Task: estimate the MACE-MPA-0 (machine-learned potential) result for SrCdOsO<sub>4</sub> [I4mm].
Answer: lowest optical phonon at the zone centre (negative if imaginary) -105.3 cm⁻¹

Q: What does MACE-MPA-0 (machine-learned potential) give for ScYN<sub>2</sub> [P4/mmm]?
A: The lowest optical phonon at the zone centre (negative if imaginary) is -81.61 cm⁻¹.

Task: estimate the GGA-PBE result for magnesium silicon arsenide (MgSiAs<sub>2</sub>) [R-3m] (+1% equibiaxial strain in (0001)).
Answer: lowest optical phonon at the zone centre (negative if imaginary) 116.2 cm⁻¹

Q: What does GGA-PBEsol give for magnesium molybdate (MgMoO<sub>4</sub>) [I4<sub>1</sub>/amd] (same cell size and shape as MgCrO<sub>4</sub>)?
A: The lowest optical phonon at the zone centre (negative if imaginary) is -53.82 cm⁻¹, the mean electronic relative permittivity is 3.861, the long-wavelength refractive index (mean over directions) is 1.965 and the birefringence (extraordinary less ordinary index) is 0.058.
Measurements on unstrained MgMoO4 (C2/m) find a refractive index of 1.82 (powder, at 589 nm, least principal value, grain immersion in white light).

Task: estimate the PET-OMat-S (machine-learned potential) result for Pd<sub>2</sub>In<sub>7</sub>Sn<sub>3</sub> [P3m1].
Answer: lowest optical phonon at the zone centre (negative if imaginary) 24.17 cm⁻¹

Q: What does GGA-PBEsol give for magnesium indium telluride (MgIn<sub>2</sub>Te<sub>4</sub>) [I-4]?
A: The lowest optical phonon at the zone centre (negative if imaginary) is 47.36 cm⁻¹.

Q: What does PET-MAD-S 1.6 (machine-learned potential) give for TiPtSi [Pnma] ((001) in-plane biaxial strain of -4.5%, no out-of-plane cell relaxation)?
A: The lowest optical phonon at the zone centre (negative if imaginary) is 90.05 cm⁻¹.

Q: What does GGA-PBEsol give for ordered RuGe<sub>0.25</sub>Si<sub>0.75</sub> [R3] (+1.2% equibiaxial strain in (11-20))?
A: The lowest optical phonon at the zone centre (negative if imaginary) is 145.9 cm⁻¹.

Q: What does PET-OMat-S (machine-learned potential) give for Ti2NbN3 [P-3m1]?
A: The lowest optical phonon at the zone centre (negative if imaginary) is 129.6 cm⁻¹.

Task: estimate the SevenNet-l3i5 (machine-learned potential) result for ordered Ca<sub>0.5</sub>Sr<sub>0.5</sub>PbO<sub>3</sub> [P4/mmm].
Answer: lowest optical phonon at the zone centre (negative if imaginary) -220.7 cm⁻¹

Task: estimate the GGA-PBE result for AgTe<sub>3</sub> [Im-3m].
Answer: lowest optical phonon at the zone centre (negative if imaginary) 53.60 cm⁻¹

Task: estimate the EAM (force field) result for hexagonal close-packed zirconium.
Answer: lowest optical phonon at the zone centre (negative if imaginary) 81.28 cm⁻¹

Q: What does GGA-PBEsol give for KLaHf<sub>2</sub>O<sub>6</sub> [I-42m] (uniaxial [001] strain of -1.5%)?
A: The lowest optical phonon at the zone centre (negative if imaginary) is -107.4 cm⁻¹.

Q: What does PET-OMat-S (machine-learned potential) give for RuNiCu [P3m1]?
A: The lowest optical phonon at the zone centre (negative if imaginary) is 108.4 cm⁻¹.

Task: estimate the GGA-PBEsol result for ordered In<sub>1.5</sub>Al<sub>0.5</sub>O<sub>3</sub> [R3].
Answer: lowest optical phonon at the zone centre (negative if imaginary) 133.1 cm⁻¹, mean electronic relative permittivity 4.590 and long-wavelength refractive index (mean over directions) 2.142

Q: What does PET-MAD-S 1.6 (machine-learned potential) give for B1 scandium mononitride (+3% equibiaxial strain in (111))?
A: The lowest optical phonon at the zone centre (negative if imaginary) is 311.7 cm⁻¹.

Q: What does optB88-vdW give for cubic potassium antimonide (same cell size and shape as K<sub>3</sub>Bi)?
A: The lowest optical phonon at the zone centre (negative if imaginary) is 58.49 cm⁻¹.

Q: What does PET-OMat-S (machine-learned potential) give for Ga<sub>2</sub>Al<sub>4</sub>NAs<sub>5</sub> [P3m1]?
A: The lowest optical phonon at the zone centre (negative if imaginary) is 32.04 cm⁻¹.

Task: estimate the SevenNet-0 (machine-learned potential) result for GeZnSn<sub>2</sub>O<sub>6</sub> [R3] (remark: doubtful: it relaxed to a cell whose proportions differ from the given one's by over 8%).
Answer: lowest optical phonon at the zone centre (negative if imaginary) 96.71 cm⁻¹

Q: What does PET-OMAD-S (machine-learned potential) give for Mg<sub>6</sub>Se<sub>5</sub>Te [R3]?
A: The lowest optical phonon at the zone centre (negative if imaginary) is 44.84 cm⁻¹.

Q: What does r²SCAN give for ZrBeSi [P6<sub>3</sub>/mmc] (+1.5% equibiaxial strain in (10-10))?
A: The lowest optical phonon at the zone centre (negative if imaginary) is 170.7 cm⁻¹.

Task: estimate the PET-OMat-S+D3(BJ) (machine-learned potential) result for Li<sub>2</sub>SnWO<sub>6</sub> [R3].
Answer: lowest optical phonon at the zone centre (negative if imaginary) 158.7 cm⁻¹

Task: estimate the revPBE result for SnGeO4 [Cmmm].
Answer: lowest optical phonon at the zone centre (negative if imaginary) 68.33 cm⁻¹

Q: What does GGA-PBE give for ordered TaAs<sub>0.5</sub>P<sub>0.5</sub> [Imm2] (+4.5% strain along [010], no Poisson relaxation)?
A: The lowest optical phonon at the zone centre (negative if imaginary) is 122.1 cm⁻¹.

Q: What does MACE-MPA-0+D3(BJ) (machine-learned potential) give for ordered Sn<sub>0.25</sub>Si<sub>0.75</sub>O<sub>2</sub> [P3m1]?
A: The lowest optical phonon at the zone centre (negative if imaginary) is -212.7 cm⁻¹.

Q: What does PW91 give for AlBAs2 [R3m] (+3% uniaxial strain along [0001])?
A: The lowest optical phonon at the zone centre (negative if imaginary) is 93.74 cm⁻¹.

Task: estimate the GGA-PBE result for BaPbOS [R3m].
Answer: lowest optical phonon at the zone centre (negative if imaginary) 33.11 cm⁻¹, mean electronic relative permittivity 6.972 and long-wavelength refractive index (mean over directions) 2.640

Q: What does GGA-PBE give for fluorite-type nickel disilicide (+1.5% equibiaxial strain in (001))?
A: The lowest optical phonon at the zone centre (negative if imaginary) is 288.4 cm⁻¹.

Task: estimate the PET-OMat-S+D3(BJ) (machine-learned potential) result for ordered AlAs<sub>0.5</sub>Sb<sub>0.5</sub> [P3m1].
Answer: lowest optical phonon at the zone centre (negative if imaginary) 52.75 cm⁻¹

Q: What does GFN1-xTB (tight binding) give for graphite (carbon) [P6<sub>3</sub>/mmc] (+1% equibiaxial strain in (0001))?
A: The lowest optical phonon at the zone centre (negative if imaginary) is 21.96 cm⁻¹.

Q: What does PET-MAD-S 1.6 (machine-learned potential) give for TaVSe<sub>5</sub> [Pmm2]?
A: The lowest optical phonon at the zone centre (negative if imaginary) is 22.19 cm⁻¹.

Task: estimate the r²SCAN result for tin (Sn) [I4/mmm].
Answer: lowest optical phonon at the zone centre (negative if imaginary) 41.92 cm⁻¹